half-Heusler AsLiMg / r²SCAN / calculated bandgap 1.77 eV
barium carbonate [#160] / HSE06 / calculated bandgap 6.42 eV
Mg2SbN3 [C2/m] / HSE06 / calculated bandgap 3.46 eV
LiMgN [R-3m] / HSE06 / calculated bandgap 2.73 eV; vs observed: LiMgN (alloy, Fm-3m): band gap = 3.2 eV (photoacoustic spectroscopy)
WSeS [P-3m1] / r²SCAN+rVV10 / calculated bandgap 1.04 eV; vs observed: WSeS (P3m1): optical gap = 1.9 eV (film, 1 layer, 0 K, photoluminescence)
In₂Li [#139] / r²SCAN / calculated bandgap 0.00 eV
bismuth disulfide [#12] / HSE06 / calculated bandgap 1.69 eV; vs observed: optical gap = 1.1 eV (at an unstated temperature, by UV-Vis-NIR spectroscopy)
KNi2Te3 [R-3m] / HSE06 / calculated bandgap 0.39 eV
CaRh2O4 [P2/m] / r²SCAN / calculated bandgap 1.47 eV
Bi2CoAlO6 [R3] / r²SCAN+U / calculated bandgap 2.06 eV
β-alumina-type Al₁₁CuO₁₇ / r²SCAN / calculated bandgap 2.57 eV
BaZrN2 [P4/nmm], start: r²SCAN / GW (G₀W₀@r²SCAN) / calculated bandgap 2.21 eV; vs observed: band gap = 1.97 eV (polycrystal, optical absorption edge)
Cl₂K₄S [#166] / r²SCAN+rVV10 / calculated bandgap 2.89 eV
Tc₃Ti [#139] / r²SCAN / calculated bandgap 0.00 eV
CuKLa₂S₃Te [#63] / HSE06 / calculated bandgap 2.31 eV
Ga₂InS₃ [#8] / HSE06 / calculated bandgap 2.63 eV
Au₃BiK₃Sb [#160] / r²SCAN+rVV10 / calculated bandgap 1.06 eV
LaF3 [P63/mmc] / HSE06 / calculated bandgap 9.46 eV; vs observed: LaF3 (P-3c1): band gap = 9.7 eV
strontium nitride fluoride [#166] / HSE06 / calculated bandgap 2.59 eV
CaCd3O4 [Pm-3m] / HSE06 / calculated bandgap 1.26 eV
ordered AuGa₀.₅Al₁.₅ [#115] / r²SCAN / calculated bandgap 0.00 eV
Ba₂NaO [#140] / PBEsol / calculated bandgap 0.00 eV
Ba₉O₂₄P₄V₂ [#164] / DD-r²SCANH with spin-orbit coupling / calculated bandgap 7.09 eV
AgC4N3 [P-1] / r²SCAN+D4 / calculated bandgap 2.93 eV
CNO₃Ta [#7] / rev-vdW-DF2 / calculated bandgap 2.34 eV
rock-salt YbS [Fm-3m] / HSE06 / calculated bandgap 0.63 eV; vs observed: band gap = 1.1 eV
ThVB4 [Pbam] / HSE06 / calculated bandgap 0.00 eV
I₄Tl₂Zn [#121] / HSE06 / calculated bandgap 2.01 eV
Cu₂NaP [#129] / r²SCAN / calculated bandgap 0.00 eV
AlNaS₂ [#140] / HSE06 / calculated bandgap 4.27 eV
Tl2SeBr4Cl2 [I4/mmm] / HSE06 / calculated bandgap 2.39 eV
NaLi4CuN2 [Immm] / r²SCAN / calculated bandgap 0.73 eV